First-principles data

With revPBE, we obtain for rhombohedral NiTiCl6 [R3, no. 146] (+3% biaxial strain in the (0001) plane, other dimensions held) a magnetization M of 0.25 Bohr magnetons per atom.
With PBEsol, we obtain for Mn2STe [Cm] a magnetization M of 0.00 Bohr magnetons per atom.
Calculations on Co3Pt2Ni3 [P-4m2] (-1% biaxial strain in the (001) plane) with PBEsol yield a magnetization M of 0.99 Bohr magnetons per atom.
Calculations on trigonal Co3Ni2Ag [P-3m1, no. 164] with rev-vdW-DF2 yield a magnetization M of 1.01 Bohr magnetons per atom.
Calculations on triclinic BaMn2B2O7 [P1, no. 1] with PBE+U yield a magnetization M of 0.67 Bohr magnetons per atom.
With PBEsol, we obtain for trigonal Ir3Co7 [P3m1, no. 156] (-0.5% biaxial strain in the (0001) plane) a magnetization M of 1.13 Bohr magnetons per atom.
Experimentally, Co0.5Mn0.5B (alloy, Pnma) has a saturation moment per atom of 0.4245 μB (VSM). With r2SCAN, we obtain for MnCoB2 [I-4m2] a magnetization M of 0.51 Bohr magnetons per atom.
Calculations on CoPtAl2 [P4/mmm] with PBE yield a magnetization M of 0.19 Bohr magnetons per atom.
With LDA, we obtain for trigonal cobalt(II) iodide [P-3m1, no. 164] a magnetization M of 0.33 Bohr magnetons per atom.
Calculations on O3-type sodium chromite with rSCAN (remark: not the ground state) yield a magnetization M of 0.75 Bohr magnetons per atom.
Calculations on monoclinic ZrVSe2Te2 [Pm, no. 6] (+4.5% shear strain between [010] and [001]) with LDA yield a magnetization M of 0.21 Bohr magnetons per atom.
Calculations on rhombohedral Cr3NiO6 [R3, no. 146] (on the lattice of Ti3NiO6) with PBE (remark: doubtful) yield a magnetization M of 1.00 Bohr magnetons per atom.
Calculations on Ti5Cr2Rh [I4/mcm] with PBE yield a magnetization M of 0.13 Bohr magnetons per atom.
With AM05+U, we obtain for CaMnF4 [I4/mcm] a magnetization M of 0.83 Bohr magnetons per atom.
Calculations on rhombohedral La2V6Co11 [R-3m, no. 166] with PBE yield a magnetization M of 0.33 Bohr magnetons per atom.
Calculations on trigonal ordered VS1.5Te0.5 [P3m1, no. 156] with r2SCAN yield a magnetization M of 0.31 Bohr magnetons per atom.
With PBE+U, we obtain for SrMnSi2O7 [Cmcm] a magnetization M of 0.27 Bohr magnetons per atom.
With LDA, we obtain for cubic CdNi2O4 [Fd-3m, no. 227] a magnetization M of 0.26 Bohr magnetons per atom.
With PW91, we obtain for trigonal Ag2MnN2 [P-3m1, no. 164] a magnetization M of 0.50 Bohr magnetons per atom.
Calculations on KTlCoO2 [C2/c] with PBE+U yield a magnetization M of 0.00 Bohr magnetons per atom.
With LAK, we obtain for NiSe [P63/mmc] (on the lattice of NiS) a magnetization M of 0.00 Bohr magnetons per atom.
Calculations on CsMnPdF5 [Imma] with PBE+U yield a magnetization M of 0.00 Bohr magnetons per atom.
With r2SCAN, we obtain for orthorhombic K3NiCrO4 [Cmcm, no. 63] a magnetization M of 0.33 Bohr magnetons per atom.
With PBEsol, we obtain for cubic Pb2RuTaO6 [Fm-3m, no. 225] (at 4 GPa) a magnetization M of 0.09 Bohr magnetons per atom.
Calculations on tetragonal PrFe2GaSn [I4mm, no. 107] with LDA (remark: 4f moments left out) yield a magnetization M of 0.57 Bohr magnetons per atom.
With PBE, we obtain for cubic Ta3CoNi2C [Fd-3m, no. 227] a magnetization M of 0.00 Bohr magnetons per atom.
With LDA, we obtain for tetragonal Ni9GaAl2 [P4/mmm, no. 123] (+3% uniaxial strain along [100]) a magnetization M of 0.08 Bohr magnetons per atom.
With PBEsol, we obtain for Bi2FeAlO6 [R3] (+4.5% shear strain between [1-100] and [0001]) a magnetization M of 0.50 Bohr magnetons per atom.
Calculations on monoclinic MnGaNbO5 [C2/c, no. 15] with r2SCAN yield a magnetization M of 0.00 Bohr magnetons per atom.
In experiments on Ni3Pt (Pm-3m), the saturation moment per atom is 0.415 μB (Cu3Au type, 0 K, ordered state). Calculations on L12 Ni3Pt with PBE yield a magnetization M of 0.64 Bohr magnetons per atom.
Calculations on tetragonal Ni2SeO [P4/mmm, no. 123] (at 5 GPa) with WC (remark: doubtful) yield a magnetization M of 0.13 Bohr magnetons per atom.
With PBEsol, we obtain for monoclinic RuCo4Ni2 [Cm, no. 8] (+1.6% biaxial strain in the (010) plane, other dimensions held) a magnetization M of 1.10 Bohr magnetons per atom.